r2SCAN+U shifted to the HSE06 gap predicts that VY2O5 (P212121) has an onset of direct absorption at 1 per μm of 2.97 eV, a calculated onset above band gap of 0.25 eV, an onset of direct absorption at 10 per μm of 3.18 eV, a direct absorption at 589 nm of 0.00 per μm and an efficiency of an ideal solar cell 0.5 μm thick by direct absorption of 4.2 %.
DFT (r2SCAN) predicts that Nb3PuK2O12 (R-3m) has a distance to the next valence band of its spin of 0.00 eV.
DFT (r2SCAN) predicts that RuNb2B2 (P4/mnc) has a mean Bader basin volume (Nb) of 11.9 Å³, a mean Bader basin volume (Ru) of 15.8 Å³ and a mean Bader basin volume (B) of 9.8 Å³.
DFT (r2SCAN) gives Al2Ni3B2 (Cmmm) an energy of formation of -0.4 eV per atom.
DFT (r2SCAN) predicts that FePd5Se (P4/mmm) has a plasma frequency of 2.54 eV, a rms Fermi velocity of 2.56 ×10⁵ m/s, a resistivity times mean free path of 22.2 ×10⁻¹⁶ Ω m², a lowest plasma frequency of 2.23 eV, a highest plasma frequency of 2.68 eV and a resistivity times mean free path along best axis of 19.2 ×10⁻¹⁶ Ω m².
DFT (r2SCAN) predicts that InCuS2 (Pnma) has a mean electron mass of 0.12 electron masses. As measured, InCuS2 (I-42d) has an electron mass of 0.16 m_e.
DFT (r2SCAN) gives Ba2Pt4CuAs3 (P-4m2) a nearest neighbours (Pt–As) of 2.54 Å, a nearest neighbours (Pt–Cu) of 2.54 Å and a nearest neighbours (Ba–Cu) of 3.34 Å.
DFT (r2SCAN) gives In4Au3PtBa2 (P-4m2) a width of hyperbolic range of 0.00 eV and a mean interband ε2 from 800 to 2500 nm of 40.
DFT (r2SCAN) gives C10H16ClN (P21) a r2SCAN gap without the coupling of 4.70 eV.
r2SCAN+rVV10 predicts that C13H15ClN2O4 (P-1) has a field gradient Vzz (Cl) of 35.3 ×10²¹ V/m², a field gradient's asymmetry (Cl) of 0.01, a quadrupole coupling size (Cl) of 69.7 MHz and a highest NQR line (Cl) of 34.8 MHz.
r2SCAN+rVV10 gives LiCdAsS4 (I-4) an energy above hull of 45 meV/atom, a cohesive energy of 3.21 eV/atom and a density of 3.20 g/cm³.
DFT (r2SCAN) predicts that Ti2RhSn (P4/mmm) has a width of hyperbolic range of 0.00 eV and a mean interband ε2 from 800 to 2500 nm of 42.
r2SCAN+U predicts that NaCoPO4 (P21/c) has a distance to the next valence band of its spin of 0.00 eV.
r2SCAN + SOC predicts that Ba5Sb2O10 (Cmc21) has a r2SCAN gap with the coupling of 3.44 eV.
DFT (r2SCAN) predicts that Au17Ba2 (R-3m) has a resistivity times mean free path along worst axis of 40.5 ×10⁻¹⁶ Ω m².
DFT (r2SCAN) gives AgTaHf2 (P4/mmm) an interband ε2 (0.5 eV) of 68, an interband ε2 (0.75 eV) of 58, an interband ε2 (1 eV) of 41, an interband ε2 (1.25 eV) of 30, an interband ε2 (1.5 eV) of 29 and an interband ε2 (2 eV) of 28.
r2SCAN+rVV10 predicts that RhBa5I5 (C2/m) has a resistivity times mean free path along worst axis of 487 ×10⁻¹⁶ Ω m².
DFT (r2SCAN) gives BaC8 (P6/mmm) a unscreened plasma energy of free electrons of 4.71 eV, a least unscreened plasma energy over polarisations of 1.61 eV, a lowest plasmon of 3.24 eV, a width of clear window above plasmon of 0.39 eV, a plasmonic quality −ε1/ε2 at 633 nm of 1.7 and a sunlight absorbed by an opaque piece of 38 %.
DFT (r2SCAN) predicts that PtMg2Ge (P21/m) has a nearest neighbours (Pt–Ge) of 2.56 Å and a nearest neighbours (Mg–Pt) of 2.70 Å.
DFT (r2SCAN) predicts that AlFe5Ti4 (P4/mmm) has a field gradient Vzz (Al) of -1.24 ×10²¹ V/m², a field gradient's asymmetry (Al) of 0.00, a quadrupole coupling size (Al) of 4.41 MHz and a highest NQR line (Al) of 1.32 MHz.
DFT (r2SCAN) predicts that LaPt2In (P63/mmc) has a reflectance (450 nm) of 43 %, a reflectance (550 nm) of 43 %, a reflectance (633 nm) of 53 % and a reflectance (650 nm) of 56 %.
DFT (r2SCAN) gives PuK2RbF6 (P21/c) a sizes of spin moments (with spin-orbit coupling, Pu) of 4.21 μB and a net spin moment (with spin-orbit coupling) of 4.86 μB per formula unit.
DFT (r2SCAN) predicts that Ga4Cu6Sr (P-6m2) has a field gradient Vzz (Sr) of -1.16 ×10²¹ V/m², a field gradient's asymmetry (Sr) of 0.00, a quadrupole coupling size (Sr) of 8.57 MHz and a highest NQR line (Sr) of 1.43 MHz.
r2SCAN+rVV10 gives La7PBr12 (R-3) a shear modulus of 10.9 GPa, a Young's modulus of 27.9 GPa, a Poisson ratio of 0.28, a density of 4.75 g/cm³, a hydrostatic bulk modulus of 20.6 GPa and a universal anisotropy index of 2.7.